Calculated properties

Calculations on BP (R-3m) with LDA yield a Hill-averaged shear modulus G_H of 163.3 GPa, a VRH-averaged elastic modulus E of 372.4 GPa, a C11 of 416.7 GPa, a C12 of 70.96 GPa and a C13 of 40.31 GPa. When BP (F-43m) is measured, the shear modulus is 136 GPa and the Young's modulus is 324 GPa.
With PET-MAD-S 1.6 (machine-learned potential), we obtain for CuGaSTe (Amm2) a Hill-averaged shear modulus G_H of 24.23 GPa, a VRH-averaged elastic modulus E of 64.16 GPa, an ω_max(Γ) of the simulation cell of 343.8 1/cm and an E − E(I212121 ordering) of 69.38 meV atom⁻¹.
With r²SCAN+SOC, we obtain for cubic MoO3 a Hill-averaged shear modulus G_H of 122.9 GPa, a VRH-averaged elastic modulus E of 313.3 GPa, a C11 of 587.5 GPa, a C12 of 53.38 GPa, a C44 of 68.71 GPa and a ν_H of 0.274.
Calculations on HfPtSi (F-43m) with PET-MAD-S 1.6+D3(BJ) (machine-learned potential) yield a Hill-averaged shear modulus G_H of 69.65 GPa, a VRH-averaged elastic modulus E of 184.8 GPa, a C11 of 251.7 GPa, a C12 of 140.7 GPa, a C44 of 81.04 GPa and a ν_H of 0.327.
Calculations on Ga2PAs (P3m1) with r²SCAN yield a Hill-averaged shear modulus G_H of 52.62 GPa, a VRH-averaged elastic modulus E of 129.4 GPa, a C11 of 158.7 GPa, a C12 of 45.42 GPa and a C13 of 35.16 GPa.
With PET-OMat-S+D3(BJ) (machine-learned potential), we obtain for Lu2HgS4 (Fd-3m) a Hill-averaged shear modulus G_H of 25.15 GPa, a VRH-averaged elastic modulus E of 67.47 GPa, a C11 of 88.56 GPa, a C12 of 61.87 GPa, a C44 of 38.40 GPa and a ν_H of 0.341.
Calculations on Pt2InSb (Pmn21) with PET-OMAD-S (machine-learned potential) yield a Hill-averaged shear modulus G_H of 35.21 GPa and a VRH-averaged elastic modulus E of 97.07 GPa.
With SevenNet-0 (machine-learned potential), we obtain for Ta8C5 (R-3m) a Hill-averaged shear modulus G_H of 93.67 GPa, a VRH-averaged elastic modulus E of 252.5 GPa, a C11 of 398.3 GPa, a C12 of 200.1 GPa, a C13 of 223.9 GPa and a C33 of 402.1 GPa.
With r²SCAN, we obtain for La4Y2O9 (R3) a Hill-averaged shear modulus G_H of 37.44 GPa, a VRH-averaged elastic modulus E of 102.3 GPa, a C11 of 217.3 GPa, a C12 of 135.9 GPa and a C13 of 85.96 GPa.
Calculations on Hf2Cr3CN4 (R-3m) with SevenNet-l3i5 (machine-learned potential) yield a Hill-averaged shear modulus G_H of 98.73 GPa, a VRH-averaged elastic modulus E of 265.6 GPa, a C11 of 415.8 GPa, a C12 of 253.8 GPa, a C13 of 200.3 GPa and a C33 of 427.8 GPa.
Calculations on MgTe (Fm-3m) (starting from the P3121 structure) with r²SCAN+D3(BJ)-ATM yield a Hill-averaged shear modulus G_H of 35.69 GPa, a VRH-averaged elastic modulus E of 87.13 GPa and an energy relative to the rock-salt phase of 1.40 meV atom⁻¹.
With r²SCAN, we obtain for wurtzite InAs (P63mc) a Hill-averaged shear modulus G_H of 28.39 GPa, a VRH-averaged elastic modulus E of 73.07 GPa, a C11 of 98.59 GPa, a C12 of 41.78 GPa, a C13 of 29.63 GPa and a C33 of 115.3 GPa. In the lab, InAs (F-43m) shows a shear modulus of 29.5 GPa (isotropic average of measured elastic constants) and a Young's modulus of 74 GPa.
Calculations on ScInN2 (P4/mmm) with PET-OMat-S (machine-learned potential) yield a Hill-averaged shear modulus G_H of 110.9 GPa, a VRH-averaged elastic modulus E of 275.2 GPa, a C11 of 356.6 GPa, a C12 of 66.96 GPa, a C13 of 119.2 GPa and a C33 of 270.9 GPa.
With PET-OMat-S (machine-learned potential), we obtain for La2CoIn5Ga5 (I-4m2) a Hill-averaged shear modulus G_H of 9.66 GPa, a VRH-averaged elastic modulus E of 26.94 GPa, a C11 of 78.71 GPa, a C12 of 34.02 GPa, a C13 of 22.97 GPa and a C33 of 68.37 GPa.
With GGA-PBEsol, we obtain for wurtzite MgSe a Hill-averaged shear modulus G_H of 14.50 GPa, a VRH-averaged elastic modulus E of 39.51 GPa, a C11 of 69.17 GPa, a C12 of 41.23 GPa and a C13 of 35.73 GPa.
Calculations on hexagonal diamond Si (P63/mmc) with MACE-MPA-0 (machine-learned potential) yield a Hill-averaged shear modulus G_H of 53.12 GPa, a VRH-averaged elastic modulus E of 132.3 GPa, a C11 of 158.6 GPa, a C12 of 58.16 GPa, a C13 of 32.42 GPa and a C33 of 216.9 GPa. In the lab, Si (Fd-3m) shows a shear modulus of 68.9 GPa and a Young's modulus of 179 GPa.